DFT results

Crystal	Symmetry	System	Method	Remark	Result	experimental value
Sc2Ge3	Immm	-	optPBE-vdW	doubtful: it includes the strain energy of another functional's geometry	heat of formation -0.6 eV/atom	-
Mg2GaAl3O8	R3m	-	HSE06	-	lattice constant a 5.721 Å; c lattice constant 14.15 Å; mass density 4.065 g/cc; mean nearest-neighbour distance 1.887 Å; minimum first-shell coordination distance d_min of Mg 1.919 Å; first-shell Mg bond distance (max.) 2.039 Å	-
InZnI3	C2/m	-	evGW0@r2SCAN	-	lowest photon energy hν with α ≥ 10 μm⁻¹ 4.837 eV; reflectance (589 nm) 13.48 %; optical constant n at 589 nm 2.160; optical extinction coefficient at a wavelength of 589 nm 0.000; optical constant n at 193 nm 2.671; optical extinction coefficient at a wavelength of 193 nm 1.883	-
TeO2	C2/c	sheared by +4.5% between the [100] and [010] axes	HSE06+BSE	-	energy of the lowest optically active exciton 4.157 eV; RI at 589 nm (incl. excitons) 2.236	unstrained TeO2 (phase not stated): refractive index 2.26 (at 633 nm, circularly polarised light)
MoPO4	Cmcm	under an applied pressure of 15 GPa	PBEsol	not the ground state	net magnetic moment μ 0.5 μB/atom	-
A15 Ta3Sn	-	+3% [111] uniaxial strain	r2SCAN	-	average volume per atom 19 Å³/atom	unstrained Ta3Sn (Pm-3n): volume 18.36 Å³/atom (diffraction)
VS3	P-1	-	LDA	doubtful	N(E) within ~0.4 eV of EF 0.427 states/eV per atom	-
ordered In0.6Al0.4Sb	C2/m	-	r2SCAN	-	average nearest-neighbor distance at the 6-coordinate Al site 2.877 Å	-
K2TeO4	I4/mmm	-	r2SCAN	-	frequency of the lowest Γ-point optical mode (negative values denote imaginary frequencies) 138.5 cm-1	-
fcc Ar	-	under an applied pressure of 1.5 GPa	HSE06+D3	-	average volume per atom 32 Å³/atom	-
Ti2SnN	P6_3/mmc	(0001)-plane biaxial strain: +2%	N12	-	average volume per atom 14 Å³/atom	-
MgZrSi2O7	C2	-	MACE-MPA-0 (machine-learned potential)	without LO-TO splitting	top zone-centre optical mode 1100 cm-1	-
Ta5WTi4	P4/mmm	under an applied pressure of 3 GPa	HSE06	-	N(E) within ~0.2 eV of EF 1.397 states/eV per atom	-
CuAgCrO4	I-4	-	vdW-DF2	-	calculated bandgap energy 0.4 eV	-
ordered Hf0.5Zr0.5O2	Pm	-	GW (G0W0 from PBE)	-	calculated minimum direct energy gap 5.384 eV	-
ordered PtGe0.5Sn0.5	Fdd2	-	optB88-vdW	doubtful: it includes the strain energy of another functional's geometry	heat of formation -0.5 eV/atom	-